C1 Ge1 Si1 Sn1 (I2_12_12_1, no. 24), -1% axial strain in the [010] direction by hybrid DFT (HSE06) => lattice parameter a 5.172 Å, unit-cell edge length b 5.290 Å, cell length c 10.36 Å, mass density 5.424 g/cm^3, average distance from each atom to its closest neighbor 2.127 Å, shortest C–neighbor distance in the first coordination shell 1.931 Å
O12 Sn3 Sr1 Ti4 (Amm2, no. 38), -0.5% axial strain in the [010] direction by DFT (r2SCAN) => lattice parameter a 7.640 Å, unit-cell edge length b 7.555 Å, cell length c 9.249 Å, mass density 5.146 g/cm^3, average distance from each atom to its closest neighbor 1.958 Å, shortest Sn–neighbor distance in the first coordination shell 2.264 Å
1T-NbS2 (P-3m1), -1% uniaxial strain along [11-20] by r2SCAN+D3(BJ) => lattice parameter a 3.363 Å, cell length c 5.874 Å, mass density 4.560 g/cm^3, average distance from each atom to its closest neighbor 2.467 Å, shortest S–neighbor distance in the first coordination shell 2.467 Å, longest S bond length in the first coordination shell 2.471 Å [experiment: NbS2 (P-3m1): a = 3.42, c = 5.938 Å (film, 293 K, synchrotron powder XRD); unstrained NbS2 (phase not stated): density 4.4 g/cm³]
Br4 Ga1 Hg1 (P-1, no. 2), +1.5% (001) biaxial strain by HSE06+D3 => lattice parameter a 6.959 Å, unit-cell edge length b 7.123 Å, cell length c 9.902 Å, mass density 4.716 g/cm^3, average distance from each atom to its closest neighbor 2.383 Å, shortest Br–neighbor distance in the first coordination shell 2.310 Å
As1 Se2 (C2/m, no. 12), P = 4 GPa by r2SCAN+D3(BJ) => lattice parameter a 14.51 Å, unit-cell edge length b 3.775 Å, cell length c 5.433 Å, mass density 5.697 g/cm^3, average distance from each atom to its closest neighbor 2.372 Å, shortest Se–neighbor distance in the first coordination shell 2.366 Å
Rh1 V7 (I4/mmm, no. 139) by DFT (r2SCAN) => lattice parameter a 4.209 Å, cell length c 11.93 Å, mass density 7.217 g/cm^3, average distance from each atom to its closest neighbor 2.549 Å
Co2 Sn5 Y4 (C2/m, no. 12) by DFT (r2SCAN) => lattice parameter a 13.81 Å, unit-cell edge length b 4.424 Å, cell length c 10.57 Å, mass density 6.950 g/cm^3, average distance from each atom to its closest neighbor 2.749 Å, conventional unit cell angle β 127.9 °
Sc2FeAg (P4/mmm) by DFT (PBEsol) => lattice parameter a 3.100 Å, cell length c 7.024 Å, mass density 6.239 g/cm^3, average distance from each atom to its closest neighbor 2.733 Å